DFT results

Task: estimate the r²SCAN result for HfTa₃O₆ (space group R3̄).
Answer: theoretical density 9.77 g/cm3 and cohesive energy 7.61 eV atom⁻¹

Task: estimate the HSEsol result for LaAlN₂ (space group P2₁/c).
Answer: calculated lowest direct bandgap 3.71 eV, calculated electronic band gap E_g with SOC included 3.55 eV, theoretical density 5.62 g/cm3 and formation energy with respect to competing phases 69 meV atom⁻¹

Task: estimate the r2SCAN with the gap of HSE06, with independent particles result for CaIn₂SnN₄ (space group Pmn2₁) (gap: HSE06, wavelength: 193, period: 100, width: 30, height: 150).
Answer: n (film, λ = 193 nm) 2.27 and extinction coefficient κ of the film at a wavelength of 193 nm 1.18

Task: estimate the the Boltzmann equation for a metal (on r2SCAN's electron-phonon coupling, with PBEsol's spin-orbit correction) result for YHfPd₆ (space group Fm3̄m) (spin-orbit: if heavy).
Answer: r2SCAN electron-phonon resistivity at 300 K, SOC-corrected where applicable 5.36 micro-ohm cm, minimum over directions of the phonon-limited resistivity ρ at 300 K (r2SCAN, with SOC correction if any) 5.36 micro-ohm cm, maximum-to-minimum directional resistivity ratio from r2SCAN with any spin-orbit coupling correction 1.00, electronic mean free path ℓ at T = 300 K from r²SCAN, with any spin–orbit coupling correction included 50.0 nm, τ_Drude(300 K) 56.5 fs and line resistivity at 8 nm linewidth and 300 K (square cross-section, r2SCAN with any spin-orbit coupling correction) 18.2 micro-ohm cm

Q: What does r²SCAN give for the (10-1) surface of Ti2PoO6 (space group C2/m)?
A: The surface energy γ is 0.7 J/m².

Task: estimate the r2SCAN+rVV10 result for YTa₃S₆ (space group P6₃22).
Answer: magnetic moment 0.0 μ_B/atom

Q: What does r²SCAN give for the (30-32) surface of PdCuGe (space group P-62m)?
A: The surface energy γ is 0.9 J/m².

Q: What does r²SCAN give for BaWO₃F₂ (space group Pm)?
A: The theoretical density is 5.79 g/cm3, the formation energy with respect to competing phases is 29 meV atom⁻¹ and the cohesive energy is 6.00 eV atom⁻¹.

Q: What does r²SCAN give for Ac₂Ge₂O₇ (space group Fd3̄m)?
A: The theoretical density is 8.14 g/cm3, the formation energy with respect to competing phases is 265 meV atom⁻¹ and the cohesive energy is 5.71 eV atom⁻¹.

Task: estimate the r2SCAN with the gap of HSE06, with independent particles result for Mg₃Al₄C₄S (space group P6₃/mmc).
Answer: extinction coefficient κ of the film at a wavelength of 633 nm 0.00 and n (film, λ = 633 nm) 2.66

Q: What does HSE give for K₃Mn₂O₈ (space group R3m) (remark: the magnetic order is undecided)?
A: The maximum local magnetic moment is 0.78 μB, the volume magnetization μ_0M is 0.06 T and the energetic preference for ferromagnetism over the lowest-lying alternative ordering is 0.0 meV per magnetic atom.

Q: What does r²SCAN give for potassium orthostannate (space group P1̄)?
A: The cell volume per atom is 20 Å3/atom.
When it is measured, the volume is 19.83 Å³/atom (diffraction).

Q: What does GGA-PBEsol give for silver(I,III) oxide (space group C2/c)?
A: The magnetic moment is 0.0 μ_B/atom.

Q: What does r²SCAN give for dysprosium aluminate (space group P6₃/mmc)?
A: The heat of formation is -3.5 eV atom⁻¹.
In experiments on DyAlO3 (perovskite, Pnma), the formation enthalpy is -1794.6 kJ/mol (298 K).

Q: What does r2SCAN+rVV10 give for a (112̄6)-oriented surface of ordered Cd₀.₈Zn₀.₂Te (space group R3m)?
A: The surface energy γ is 0.5 J/m².

Task: estimate the GGA-PBEsol result for YSc2P2S (space group Immm).
Answer: calculated E_g 0.0 eV

Q: What does r²SCAN give for ordered Mg₀.₂₅Zn₀.₇₅Ag (space group Im3̄m)?
A: The spin polarization of the current (negative for minority spin) is 0.00 %, the ω_p,min over all directions is 8.74 eV, the plasma frequency maximized over polarization directions is 8.74 eV, the ρλ figure of merit is 9.4 10⁻¹⁶ Ω m², the best-axis ρλ product is 9.4 10⁻¹⁶ Ω m² and the ρ_0λ along the worst transport axis is 9.4 10⁻¹⁶ Ω m².

Q: What does r²SCAN give for Al2Si (space group Immm)?
A: The bulk modulus B_0 is 92 GPa.

Task: estimate the r²SCAN result for Ag₂CdSnO₄ (space group C2/m) (carriers: holes, per-atom: 0.1).
Answer: r2SCAN superconducting transition temperature at a doping of 0.1 holes per atom 0.0 K, superconducting critical temperature T_c at a hole doping of 0.1 per atom (anisotropic theory, r2SCAN) 0.0 K, electron-phonon coupling strength calculated with r2SCAN at a hole concentration of 0.1 per atom 0.27 and logarithmic average phonon frequency ω_log at 0.1 holes per atom in r2SCAN 18.1 meV

Q: What does r2SCAN with independent particles and HSE06's gap, where absorption reaches 1 per μm give for tungsten disulphide (space group P6̄2c) (remark: by direct transitions alone, 0.91 eV above the indirect gap)?
A: The photon energy at α = 1 × 10⁴ cm⁻¹ is 2.55 eV.

Q: What does r2SCAN, with HSE06's ε∞ give for CuWMoO₇ (space group P1̄)?
A: The total (electronic + ionic) dielectric constant is 32.

Q: What does r2SCAN+rVV10 give for LiMg₄Cu₄Ge₄ (space group P4̄2m)?
A: The modulus of rigidity is 41 GPa and the Young's modulus E is 105 GPa.

Task: estimate the the bands' velocities (r2SCAN, with PBEsol's spin-orbit correction) result for AcCdGa3 (space group I-4m2) (spin-orbit: if heavy).
Answer: plasma energy ħω_p (r2SCAN) 3.39 eV

Task: estimate the r²SCAN result for Ti₆Ta₅NbN₁₄ (space group P1).
Answer: bulk modulus B_0 280 GPa

Task: estimate the r²SCAN result for HfZrO3S (space group P21/c).
Answer: cell volume per atom 13 Å3/atom

Task: estimate the HSE06+D3 result for ordered Ga₀.₅Al₀.₅Te (space group R3m).
Answer: calculated lowest direct bandgap 1.85 eV, theoretical density 5.05 g/cm3 and formation energy with respect to competing phases 5 meV atom⁻¹

Q: What does r²SCAN give for a (1 0 0)-oriented surface of HgAsP (space group Pna2₁)?
A: The surface energy γ is 0.4 J/m².

Q: What does r²SCAN give for HfVN₃ (space group C2/c)?
A: The heat of formation is -1.3 eV atom⁻¹.

Task: estimate the Boltzmann equation in the hybrid HSE06 result for RbCrVO₃F₃ (space group P3) (remark: without scattering by spins).
Answer: max/min LTC anisotropy at 300 K (DFT-HSE06 + BTE) 3.30, phonon thermal conductivity κ_ph in the direction where it is lowest, from the Boltzmann equation with HSE06 at 300 K 1.05 W m⁻¹ K⁻¹ and mean phonon thermal conductivity at 300 K from Boltzmann transport with the HSE06 hybrid functional 2.65 W m⁻¹ K⁻¹

Task: estimate the HSE result for MgNb₂O₄ (space group Pnnm).
Answer: calculated lowest direct bandgap 2.24 eV

Q: What does r²SCAN give for a (0 1 3)-oriented surface of Fe₄Ni₃ (space group P1̄)?
A: The workfunction is 4.9 eV.

Task: estimate the r²SCAN result for Be₄SeO₇ (space group P6₃mc).
Answer: heat of formation -2.1 eV atom⁻¹